ScCu2 (space group P6/mmm) / DFT (PBEsol) / atomic volume 15.1 Å^3/atom
Pb₂ZnO₂I₂ (space group C2/m) / HSE06 hybrid DFT / calculated bandgap 3.13 eV
KScO₂ (space group P6₃/mmc) / r2SCAN meta-GGA / min. optical phonon freq. at Γ (imag. as negative) 73.94 cm⁻¹ / average lattice thermal conductivity at 300 K 10.56 W m⁻¹ K⁻¹ / lattice thermal conductivity κ_⊥ (normal to c) at 300 K 12.09 W m⁻¹ K⁻¹ / c-axis κ_lat at 300 K 7.518 W m⁻¹ K⁻¹ / Tr(κ_L)/3 at 300 K with zero isotopic mass variance 10.64 W m⁻¹ K⁻¹
Hf₂Sn (space group I4/mcm), lattice fixed to that of Hf₂Ge / r2SCAN+rVV10+SOC / calculated bandgap 0.00 eV
L12 CrPd3 (space group Pm-3m) / PBEsol+SOC (remark: not the ground state) / average DOS within approximately ±0.2 eV of the Fermi level 1.498 states/eV per atom / maximum spin magnetic moment on a single atom 2.842 Bohr magnetons / maximum absolute m_orb over all atomic sites 0.034 Bohr magnetons
SrCaSe6 (space group P-4) / DFT-LDA / calculated bandgap 0.84 eV
TaW₂N₃ (space group P6₃mc) / HSE06 hybrid DFT (remark: doubtful: it includes the strain energy of another functional's geometry) / formation enthalpy -0.16 eV per atom
Sr2NF (space group R-3m) / DD-r2SCANH / calculated bandgap 3.38 eV
ZrO2 (space group P42/nmc), +2% uniaxial strain along [100] / DFT (PBEsol) / atomic volume 11.2 Å^3/atom [measured: unstrained ZrO2 (P42/nmc): volume = 11.13 Å³/atom (diffraction)]
GeSi₃C₃Sn (space group R3m) / PET-OMAD-S (machine-learned potential) / modulus of rigidity (Hill average) 78.65 GPa / Hill-averaged Young's modulus 198.4 GPa / second-order elastic constant C11 233.7 GPa / second-order elastic constant C12 79.50 GPa / second-order elastic constant C13 81.87 GPa / second-order elastic constant C33 300.5 GPa
ScInBiO₂ (space group I4mm), (001)-plane biaxial strain: +2.4%, cell clamped out of plane / DFT (PBEsol) / average DOS within approximately ±0.2 eV of the Fermi level 0.238 states/eV per atom / E(ε) − E(0) 12.60 meV atom⁻¹ / average in-plane stress (tensile positive) 4.425 GPa
Cr₃Al (space group Pm3̄n) / HSE06 hybrid DFT / calculated bandgap 0.00 eV
WRh3 (space group P63/mmc) / PET-OMAD-S (machine-learned potential) / atomic volume 13.9 Å^3/atom [measured: volume = 14.00 Å³/atom (diffraction)]
AlNbO₄ (space group I4̄m2), initial space group Imm2 / AM05 / calculated direct band gap 1.846 eV
ordered Fe₂Sb₀.₇₅As₀.₂₅ (space group I4mm) / PBEsol+DMFT / maximum long-time d-shell magnetic moment in the paramagnetic phase 2.433 Bohr magnetons / max. instantaneous d moment 2.671 Bohr magnetons
Ba2Rh2Zn (space group R-3m) / DFT (PBEsol) / average DOS within approximately ±0.2 eV of the Fermi level 0.952 states/eV per atom / second-order elastic constant C11 74.58 GPa / second-order elastic constant C12 16.40 GPa / second-order elastic constant C13 2.48 GPa / second-order elastic constant C33 17.23 GPa / second-order elastic constant C44 -2.76 GPa